At the HSE06 hybrid DFT level, SrPdIn3Ga (Cm) (-0.5% uniaxial strain along [010]) shows a calculated band gap of 0.00 eV.
According to HSE06+D3, SiCl3 (R-3, #148) (-1.6% biaxial strain in the (0001) plane) has an out-of-plane strain normal to (0001) of 0.274 %.
At the HSE06 hybrid DFT level, Sc3Al2N5 (I-4m2, #119) (on the lattice of Sc3Ga2N5) shows a mean NN distance of 2.032 Å and a mean bond length between the Al site and its 4 nearest neighbours of 1.956 Å.
At the DFT (PBEsol) level, Rh4CuAl3 (R-3m) (-0.5% uniaxial strain along [1-100]) shows a density of states within about 0.2 eV of the Fermi energy of 0.366 states/eV per atom, an energy difference ΔE with respect to the unstrained lattice of 0.290 meV atom⁻¹ and a uniaxial stress σ (positive in tension) of -1.417 GPa.
According to r2SCAN meta-GGA, Ca2AuO2I (R-3m, #166) (+1.5% biaxial strain in the (10-10) plane, other dimensions held) has a strong-absorption onset (α = 10 μm⁻¹) of 3.570 eV, an optical reflectivity at a wavelength of 589 nm of 14.54 %, a real part of the complex refractive index at 589 nm of 2.232, an Im(ñ) at 589 nm of 0.000, a real part of the complex refractive index at 193 nm of 2.219 and an Im(ñ) at 193 nm of 1.293.
At the r2SCAN meta-GGA level, AgPtCuAl5 (P4mm) shows an E_form of -0.29 eV/atom.
According to PET-OMAD-S (machine-learned potential), Ta2Au3 (I4/mmm, #139) (+2% uniaxial strain along [100]) has a V/N of 17.0 Å^3/atom.
According to HSE06 hybrid DFT, La2C2N4ClF (Pm, #6) has a cell length a of 5.409 Å, a b lattice parameter of 3.881 Å, a length of lattice vector c of 7.318 Å, a theoretical density of 4.475 g/cc, a mean NN distance of 1.782 Å and a lattice angle β of the conventional cell of 95.15 degrees.
According to vdW-DF, In5AlP6 (Pm) has a calculated band gap of 1.14 eV.
According to DFT (PBEsol), a sheet of SnS2 has an ionisation energy of 6.73 eV.
At the CHGNet 0.3.0 (machine-learned potential) level, BaCrO4 (I41/a) shows a V/N of 16.6 Å^3/atom. Experiment gives BaCrO4 (Pnma) a volume of 15.38 Å³/atom (diffraction).
At the TPSS level, ZnPb4S4Se (R3m, #160) shows a m_e* of 0.26 m_0.